1. NbTaSb2O10 [Pm], (100)-plane biaxial strain: +1.5%: PBE0@PBE calculated Eg^dir 4.097 eV
2. Ti2PbSrO6 [P4mm], at p = 2.5 GPa: optB88-vdW calculated Eg^dir 2.115 eV
3. GeSi3 [P-6m2], (11-20)-plane biaxial strain: +0.75%: HSE06 calculated Eg^dir 1.372 eV
4. Al5P2As2Sb [I-4m2], fixed Ga5P2As2Sb cell: PBEsol0 calculated Eg^dir 2.281 eV
5. InSbNAs [R3m]: PBEsol calculated Eg^dir 0.173 eV
6. Hf2ZrPb3O9 [Cm]: HSEsol calculated Eg^dir 4.040 eV
7. NbS2Cl2 [C2/m], -2.4% axial strain in the [001] direction: WC calculated Eg^dir 1.308 eV
8. wurtzite aluminum phosphide [P6_3mc], fixed GaP cell: GW (G0W0@PBE) calculated Eg^dir 3.328 eV; vs experimental value: unstrained AlP (F-43m): smallest direct gap 3.62 eV (experimental value from Madelung's handbook)
9. anatase-type tin dioxide [I4_1/amd], -3% strain along [110], no Poisson relaxation: LDA calculated Eg^dir 1.985 eV; vs experimental value: unstrained SnO2 (rutile, P42/mnm): band gap 3.8 eV (powder, UV-vis-NIR diffuse reflectance)
10. PtTiSi [F-43m]: GW (G0W0@PBE) calculated Eg^dir 2.400 eV
11. lithium bismuthate [R-3c]: PBE0@PBE calculated Eg^dir 2.386 eV; vs experimental value: LiBiO3 (Pccn): optical gap 1.63 eV (diffuse reflectance)
12. Zr3HfO8 [P-4m2], strained +5.4% in shear between [110] and [001]: HSE06@PBE calculated Eg^dir 6.213 eV
13. lithium oxide [Fm-3m], (111)-plane biaxial strain: -1.6%: HSE06@PBE calculated Eg^dir 7.248 eV
14. InGaO3 [R-3c]: PBEsol calculated Eg^dir 1.508 eV; vs experimental value: InGaO3 (β-Ga2O3 type, C2/m): band gap 3.3 eV (approximate)
15. rutile (titanium dioxide), (001)-plane biaxial strain: -3%: PBEsol calculated Eg^dir 1.766 eV; vs experimental value: unstrained TiO2 (rutile, P42/mnm): smallest direct gap 3.2 eV
16. gallium antimonide: PBE0 calculated Eg^dir 1.283 eV; vs experimental value: band gap 0.72 eV (sphalerite)